First-principles data

[GGA-PBEsol] Tl (thallium metal) in P6_3/mmc: Debye temperature ΘD from the average sound velocity = 77.82 K [lab value: Debye temperature = 78 K (calorimetric, limit T to 0 K)]
[LDA] Ag2AlInTe4 in I-4: longitudinal sound speed in the polycrystalline material = 3.578 km/s, polycrystalline transverse sound velocity = 1.696 km/s, Debye temperature ΘD from the average sound velocity = 181.7 K
[LDA] YScIn2N4 in P4mm: computed energy band gap = 0.5 eV
[GGA-PBEsol] rock-salt scandium monosulfide, under uniaxial strain of +0.8% in the [001] direction: 300 K lattice-scattering resistivity in the basal plane = 28.27 μΩ·cm, ρph(300 K) along c = 31.79 μΩ·cm, electron-phonon interaction constant lambda = 0.819, electron mean free path λ (300 K) = 2.981 nm [lab value: unstrained ScS (Fm-3m): resistivity = 20 μΩ cm (300 K); unstrained ScS (rocksalt, Fm-3m): electron–phonon coupling constant = 0.61 (ceramic, by McMillan's formula, specific heat with McMillan formula)]
[LDA] ScIn3 in Pm-3m, on the lattice of LaIn3: mean Fermi velocity ⟨vF⟩ = 6.050 10⁵ m/s
[PET-MAD-S 1.6+D3(BJ) (machine-learned potential)] TiSiC2 in R3m: elastic stiffness c44 = 66.10 GPa, ν_VRH = 0.272
[r²SCAN] CsAu2 in P6/mmm: 300 K lattice-scattering resistivity in the basal plane = 9.928 μΩ·cm, ρph(300 K) along c = 557.8 μΩ·cm, electron-phonon interaction constant lambda = 0.194, electron mean free path λ (300 K) = 18.98 nm
[r²SCAN] NaTl-type lithium aluminide, at 10 GPa: V/N = 14 Å3/atom
[HSE06] antiperovskite Ca3NSb, under uniaxial strain of -1.6% in the [001] direction: computed Eg^dir = 1.006 eV
[GGA-PBEsol] Ru3Cu in P-6m2: bulk modulus K = 278 GPa
[BKS (force field)] β-cristobalite silicon dioxide in I-42d, (110) plane strained biaxially by -4.5%: V/N = 15 Å3/atom [lab value: unstrained SiO2 (P3121): volume = 12.62 Å³/atom (diffraction)]
[LDA] Ti in P6/mmm: mean Fermi velocity ⟨vF⟩ = 2.465 10⁵ m/s
[WC] cubic cadmium(II) fluoride, (001) plane strained biaxially by +2.4%: electron effective mass m* = 0.37 m_e [lab value: unstrained CdF2 (Fm-3m): electron mass = 0.4 m_e]
[GGA-PBE] α-Zr2N2S, (0001) plane strained biaxially by -1%: electron effective mass m* = 0.42 m_e
[GGA-PBE] A15 Zr3Au: density of states within about 0.2 eV of the Fermi energy = 1.092 states/eV per atom
[GGA-PBE] GaAlP2 in P3m1, under uniaxial strain of -2% in the [0001] direction: V/N = 21 Å3/atom
[PBE+D3(BJ)] Ag (elemental silver), (001) plane strained biaxially by -1%: basal-plane ρλ = 8.420 10⁻¹⁶ Ω m², ρλ product along [001] = 8.366 10⁻¹⁶ Ω m², E(ε) − E(0) = 0.852 meV per atom, average in-plane stress (tensile positive) = -0.730 GPa
[r²SCAN] WMoN in R3m, on the lattice of TaMoN: resistivity ρ at 300 K = 43 μΩ·cm
[GGA-PBEsol] rock-salt titanium monocarbide, -1.5% [111] uniaxial strain, lateral dimensions fixed: average nearest-neighbor distance ⟨dNN⟩ = 2.136 Å, shortest C–neighbor distance in the first coordination shell = 2.136 Å, longest C bond length in the first coordination shell = 2.136 Å
[EAM (force field)] Pt (platinum), (001) plane strained biaxially by +1.5%: V/N = 15 Å3/atom [lab value: unstrained Pt (Fm-3m): volume = 15.09 Å³/atom (diffraction)]
[MS2] LaB6 in Pm-3m: ΔEf = -0.6 eV per atom [lab value: formation enthalpy = -400.4 kJ/mol (298 K, solution calorimetry in Pt)]
[GGA-PBEsol] NbWMo2 in Cmmm: computed energy band gap = 0.0 eV
[GGA-PBE] zinc-blende aluminum nitride: V/N = 11 Å3/atom [lab value: AlN (P63mc): volume = 10.43 Å³/atom (diffraction)]
[PET-OMAD-S (machine-learned potential)] NaCl-type tin(II) selenide: V/N = 26 Å3/atom [lab value: volume = 27.27 Å³/atom (diffraction)]